First-principles data

Task: estimate the Stillinger-Weber (force field) result for HgZn₃SSe₃ (No. 8) ((001)-plane biaxial strain: -1.2%).
Answer: energy relative to the unstrained structure 2.105 meV atom⁻¹ and average of the two in-plane principal stresses (tension taken as positive) -1.222 GPa

Task: estimate the r2SCAN result for YAgSeTe (No. 166) (at the lattice parameters of LaAgSeTe).
Answer: computed direct gap E_g,dir 2.054 eV

Q: What does PBEsol give for Bi₆O₈S (No. 148) (at 7.5 gigapascals)?
A: The volume change is -10.88 %.

Q: What does r2SCAN+rVV10 give for HfZr2TaSe8 (P2/m) (remark: doubtful: it includes the strain energy of another functional's geometry)?
A: The formation energy from the elements is -1.4 eV atom⁻¹.

Q: What does r2SCAN give for PdF₃ (No. 167) ((101̄0)-plane biaxial strain: +1.2%)?
A: The cell volume per atom is 13 Å³ per atom.
When unstrained PdF3 (R-3c) is measured, the volume is 12.78 Å³/atom (diffraction).

Task: estimate the HSE06 result for Ca4ZnSe5 (R-3m).
Answer: computed direct gap E_g,dir 2.957 eV

Task: estimate the HISS result for Na₂NiS₂ (No. 72) (remark: not the ground state; doubtful: it relaxed to a cell whose proportions differ from the given one's by over 8%).
Answer: maximum spin magnetic moment on a single atom 1.605 μ_B

Task: estimate the AM05 result for YRh₃Si₂ (No. 191).
Answer: cell volume per atom 16 Å³ per atom

Q: What does PBEsol give for MnBi₂FeO₆ (No. 148)?
A: The cell volume per atom is 12 Å³ per atom.

Task: estimate the rSCAN result for CaTa₇O₉ (No. 123).
Answer: density of electronic states g(E) within roughly 0.4 eV on either side of the Fermi level 0.197 states/eV per atom

Task: estimate the PBEsol result for ZrMn₂Zn₃ (No. 123) ((001)-plane biaxial strain: -3%).
Answer: net magnetization 0.0 Bohr magnetons per atom

Q: What does PET-OMat-S (machine-learned potential) give for Ti₃Ta₂AlC₂ (No. 156)?
A: The formation energy from the elements is -0.5 eV atom⁻¹.

Task: estimate the HSE06 result for HfSn3S6Se2 (C2) (on the lattice of TiSn3S6Se2).
Answer: computed bandgap 0.9 eV

Q: What does MACE-MPA-0 (machine-learned potential) give for Fe₂CoPd₃Ni₂ (No. 160) (at 3 gigapascals)?
A: The cell volume per atom is 13 Å³ per atom.

Task: estimate the r2SCAN result for Ba2GaSn2 (Cmc21).
Answer: crystal density 5.194 g/cc, ⟨d_NN⟩ 3.068 angstrom, cell length a 4.656 angstrom, lattice constant b 18.68 angstrom, c-axis length 8.555 angstrom and average Sn-site bond length (first coordination sphere) 3.288 angstrom

Q: What does Stillinger-Weber (force field) give for CdHg3Zn3Te7 (R3m)?
A: The compression modulus is 48 GPa.

Q: What does PBEsol give for HfPdGa (No. 189)?
A: The softest optical mode frequency at q = 0 (negative if unstable) is 96.71 1/cm.

Q: What does HSE06 give for CaRuPb2O6 (R-3) (R-3 order with 57% unlike pairs) (remark: doubtful: the run may have ended in a false, metastable or unconverged electronic or spin state)?
A: The density of electronic states g(E) within roughly 0.4 eV on either side of the Fermi level is 0.165 states/eV per atom and the spin polarization P close to the Fermi level is 94.16 %.

Task: estimate the PBEsol result for Cr₂Pd₃Pt₃ (No. 69) (remark: not the ground state).
Answer: formation energy from the elements -0.1 eV atom⁻¹

Q: What does SevenNet-0 (machine-learned potential) give for Ca4Ni4Al (C2/m) (+0.75% biaxial strain in the (010) plane)?
A: The energy relative to the unstrained structure is 0.443 meV atom⁻¹ and the average of the two in-plane principal stresses (tension taken as positive) is 0.458 GPa.

Q: What does rVV10 give for C6Cl2N2S4 (P21/c) (at 4 GPa)?
A: The cell volume per atom is 14 Å³ per atom.
When C6Cl2N2S4 (P21/c) at ambient pressure is measured, the volume is 16.90 Å³/atom (293 K, diffraction).

Task: estimate the r2SCAN result for CaCuCl6 (R-3).
Answer: spin polarization P close to the Fermi level 28.84 % and maximum spin magnetic moment on a single atom 0.562 μ_B

Q: What does PBEsol give for CdHg3Zn4S8 (P3m1)?
A: The Θ_D (elastic) is 235.5 K.

Task: estimate the LAK result for MoO3 (Cmcm).
Answer: computed bandgap 0.5 eV
In experiments on MoO3 (Pnma), the band gap is 2.9 eV.